First-principles data

crystal, space group, system, method, volume [Å³ per atom], experiment
rhombohedral GaIn2N5Y2, #166, -, r2SCAN+rVV10, 13, -
rhombohedral Cd4S5Te2Zn3, #160, (0001) in-plane biaxial strain of -0.5%, HSE06, 25, -
tetragonal In2Lu3Ru4Y3, #139, -, GGA-PBEsol, 21, -
monoclinic Ni2O7PV, #8, -, r2SCAN+rVV10, 11, -
Sr2Sb2O2S3, C2/m, -1.2% biaxial strain in the (001) plane, r2SCAN+rVV10, 21, -
tetragonal InIr2Zr, #139, -, HISS, 17, -
orthorhombic CaSe3, #41, -, r²SCAN, 26, -
zincblende InP, #216, (110) in-plane biaxial strain of -0.75%, TM, 25, unstrained InP (F-43m): volume = 25.41 Å³/atom (diffraction)
LiSc2TaO6, R3, +1.5% biaxial strain in the (0001) plane, r²SCAN, 12, -
tetragonal Au2CaGe2, #139, -, r²SCAN, 20, volume = 20.08 Å³/atom (diffraction)
cubic Ga3Mg, #221, -, PET-OMAD-S (machine-learned potential), 18, -
rhombohedral Cd2S3TeZn2, #160, (0001) in-plane biaxial strain of -3%, r²SCAN, 24, -